DFT results

Crystal & Space group & System & observed & Method & Remark & Result \\
\hline
ordered GaTe$_{0.25}$Se$_{0.5}$S$_{0.25}$ & - & 2D form & - & DFT-LDA & - & hole mass (harmonic mean over directions) 0.218 m_e \\
RuNiGe$_{4}$ & R-3m, no. 166 & biaxial ε$_{∥}$ = +1%, (10-10) plane & - & DFT (r2SCAN) & - & calculated band gap 0.00 eV \\
K2NaAs & P63/mmc & - & - & DFT-LDA & - & volume 29.8 Å³ per atom \\
Sc2Al3BN6 & Cm & - & - & DFT (r2SCAN) & doubtful & electron effective mass 1.42 electron masses \\
Cd$_{4}$MnS$_{5}$ & R3m, no. 160 & biaxial ε$_{∥}$ = -3%, (0001) plane & - & LDA+U & - & magnetic moment 0.50 μB per atom \\
VPd$_{3}$ & Pm-3m, no. 221 & - & VPd3 (I4/mmm): shear modulus = 75.5 GPa (ultrasonic sound velocities at 10 MHz) & DFT (PBE) & not the ground state & density of states within about 0.2 eV of the Fermi level 1.221 states/eV per atom; mean Fermi velocity 2.218 10⁵ m/s; spin polarisation near the Fermi level 87.67 %; shear modulus (Hill average) 83.24 GPa; Young's modulus (Hill average) 216.3 GPa; elastic constant C11 253.7 GPa \\
LaAl$_{2}$BO$_{6}$ & R32, no. 155 & - & - & DFT (PBE) & - & density 4.820 g/cm³; mean distance to the nearest neighbour 1.715 Å; lattice constant a 5.034 Å; lattice constant c 14.12 Å; mean distance from the Al site to its 3 nearest neighbours 1.814 Å \\
NbZrO$_{4}$ & P-4m2, no. 115 & - & - & DFT (PBE) & - & formation energy -2.84 eV per atom \\
NbZrGe$_{2}$O$_{8}$ & I-4m2, no. 119 & - & - & DFT (PBEsol) & - & density of states within about 0.4 eV of the Fermi level 0.302 states/eV per atom \\
GeSi$_{2}$ & C2/m, no. 12 & -1.5% axial strain in the [100] direction & - & DFT (PBE) & - & lattice constant a 14.40 Å; lattice constant b 3.929 Å; lattice constant c 9.417 Å; density 3.342 g/cm³; mean distance to the nearest neighbour 2.381 Å; shortest distance from Si to its first shell of neighbours 2.358 Å \\
BaCoPtAs$_{2}$ & I-4m2, no. 119 & at the lattice parameters of BaCoNiAs$_{2}$ & - & DFT (PBEsol) & doubtful & largest spin moment on one atom 0.821 μB \\
SrGa$_{2}$ & P6/mmm, no. 191 & - & - & PW91 & - & bulk modulus 40 GPa \\
Rb$_{2}$CdSe$_{2}$O$_{6}$ & R-3m, no. 166 & - & a = 5.75, c = 19.669 Å (298 K, diffraction) & DFT-LDA & - & lattice constant a 5.675 Å; lattice constant c 19.13 Å; density 5.017 g/cm³; mean distance to the nearest neighbour 1.968 Å \\
Co$_{2}$RuO$_{4}$ & Imma, no. 74 & +2% axial strain in the [010] direction & - & DFT (r2SCAN) & - & magnetic moment 0.37 μB per atom \\
hcp Ni & P63/mmc & spins ferromagnetic & Ni (Fm-3m): ordered moment = 0.62 μB (for Ni, neutron scattering) & DFT (PBE) & - & density of states within about 0.4 eV of the Fermi level 1.703 states/eV per atom; spin polarisation near the Fermi level -72.28 %; largest spin moment on one atom 0.661 μB \\
TaOTe & Cmmm, no. 65 & - & - & DFT (PBE) & without LO-TO splitting & highest zone-center phonon 563 cm⁻¹ \\
V$_{2}$FeAu & P4/mmm, no. 123 & pressurized to 16 GPa & - & DFT (PBEsol) & - & calculated band gap 0.00 eV \\
GdNi9Zn2 & R-3m & - & - & PBE+U & - & formation energy -0.16 eV per atom \\
HfZrO4 & Pc & +2% biaxial strain in the (100) plane, other dimensions held & - & DFT (r2SCAN) & - & electron effective mass 1.39 electron masses \\
B2AsSb & R3m & - & - & DFT-LDA & - & volume 15.7 Å³ per atom \\
BaAl$_{2}$ZrO$_{6}$ & R32, no. 155 & pressurized to 4.5 GPa & - & DFT (PBE) & - & calculated smallest direct gap 3.172 eV \\
HfZr$_{2}$O$_{6}$ & Immm, no. 71 & - & - & DFT (PBE) & - & calculated band gap 3.39 eV \\
Cu$_{2}$Ag$_{5}$In$_{3}$ & Pm, no. 6 & pressurized to 6 GPa & - & DFT (r2SCAN) & - & volume 17.3 Å³ per atom \\
CdCl2-type CdBr2 & R-3m & - & band gap = 4.5 eV & HSE06@PBE & - & calculated band gap 3.80 eV \\